Calculated properties

Within rSCAN, GdCoAgB2 (I-4m2) (at 16 GPa) is found to have a net magnetization of 1.62 μB/atom. Within DFT-PBE, EuCO3 (R3m) (at 12 GPa) is found to have an a-axis length of 5.042 Å, a lattice constant c of 7.498 Å, a ρ_calc of 6.397 g/cc, an average nearest-neighbor distance of 1.531 Å, a smallest first-neighbour distance of carbon of 1.294 Å and a maximum first-shell bond length around carbon of 1.294 Å. Within DFT-PBE, a two-dimensional structure of Mg2SnBr6 (+1.5% biaxial strain in its plane) is found to have an electron affinity (EA) of 3.57 eV. Ba2H3NS6 (P-62m) was studied in DFT-r2SCAN, where its average volume per atom equals 21.9 Å3/atom. Within MACE-MPA-0 (machine-learned potential), SnPbS2 (P4/mmm) is found to have an average volume per atom of 26.2 Å3/atom. InGaSbAs (P3m1) was studied in PET-MAD-S 1.6 (machine-learned potential), where its VRH shear modulus G equals 28.75 GPa, its E_VRH equals 72.95 GPa, its second-order elastic constant C11 equals 94.18 GPa, its second-order elastic constant C12 equals 36.97 GPa, its second-order elastic constant C13 equals 24.81 GPa and its second-order elastic constant C33 equals 111.7 GPa. WMoO6 (Amm2) (+1.5% uniaxial strain along [010]) was studied in DFT-r2SCAN, where its theoretical band-gap energy equals 1.85 eV. Cu2ClF (P4/mmm) was studied in AM05, where its density of states N(E) averaged over approximately E_F ± 0.2 eV equals 0.167 states/eV per atom and its ⟨v_F⟩ equals 1.837 10⁵ m/s. Sc3TiN4 (Pm-3m) (+2% uniaxial strain along [111]) was studied in DFT-PBEsol (remark: doubtful), where its density of states N(E) averaged over approximately E_F ± 0.2 eV equals 0.163 states/eV per atom. Tl2Al2SO3 (R-3m) (on the lattice of Cs2Al2SO3) was studied in DFT-r2SCAN, where its theoretical band-gap energy equals 1.85 eV. Within PW91, NaBiTi2O6 (P4mm) (+1% biaxial strain in the (001) plane) is found to have an average volume per atom of 12.8 Å3/atom. Li3Bi (P6_3/mmc) (-0.8% uniaxial strain along [0001]) was studied in PET-OMat-S (machine-learned potential), where its average volume per atom equals 21.1 Å3/atom. Within LDA (VWN), MnFe4 (I4/mmm) (+2% biaxial strain in the (001) plane) is found to have a density of states N(E) averaged over approximately E_F ± 0.2 eV of 2.039 states/eV per atom and a maximum site-projected spin moment of 0.000 μ_B. Within DFT-PBEsol, Cs4HfSnCl12 (R-3m) (+3% biaxial strain in the (10-10) plane) is found to have an out-of-plane strain normal to (10-10) of -1.913 %. Within DFT-PBEsol, GaAlSb2 (P3m1) is found to have a theoretical minimum direct band gap of 0.146 eV. Ba2La2MnO6 (I4/mmm) (-0.5% uniaxial strain along [110]) was studied in DFT-PBEsol, where its mean transverse strain ε_trans equals 0.185 %. SnSi3C4 (P-43m) (at 8 GPa) was studied in HSE06@PBE, where its theoretical band-gap energy equals 2.58 eV. Within DFT-PBE, TaVS5 (C2/m) is found to have a mean first-shell distance ⟨R⟩ for the S site of 2.405 Å. B2NP (P-6m2) was studied in rev-vdW-DF2, where its average volume per atom equals 12.3 Å3/atom. MnFe2Ni9 (P4/mmm) (+0.8% biaxial strain in the (001) plane) was studied in DFT-PBEsol, where its a-axis length equals 3.524 Å, its lattice constant c equals 10.38 Å, its ρ_calc equals 8.950 g/cc, its average nearest-neighbor distance equals 2.459 Å, its smallest first-neighbour distance of manganese equals 2.492 Å and its maximum first-shell bond length around manganese equals 2.492 Å. InGaS3 (R32) was studied in MACE-MPA-0 (machine-learned potential), where its average volume per atom equals 20.7 Å3/atom. Within DFT-r2SCAN, zinc blende GaP (-2% uniaxial strain along [110]) is found to have an effective mass of electrons of 0.31 mₑ. In experiments on unstrained GaP (zincblende, F-43m), the electron mass is 0.35 m_e. wurtzite InP (P6_3mc) was studied in GFN1-xTB (tight binding), where its VRH shear modulus G equals 25.07 GPa, its E_VRH equals 66.95 GPa, its second-order elastic constant C11 equals 102.3 GPa, its second-order elastic constant C12 equals 53.14 GPa, its second-order elastic constant C13 equals 43.24 GPa and its second-order elastic constant C33 equals 126.8 GPa. As measured, InP (F-43m) has a shear modulus of 34.3 GPa (isotropic average of measured elastic constants) and a Young's modulus of 86 GPa. Within DFT-r2SCAN, Sc3NbN4 (Pm-3m) is found to have a minimum optical phonon frequency ω_min at the Γ point (imaginary modes negative) of 223.8 1/cm.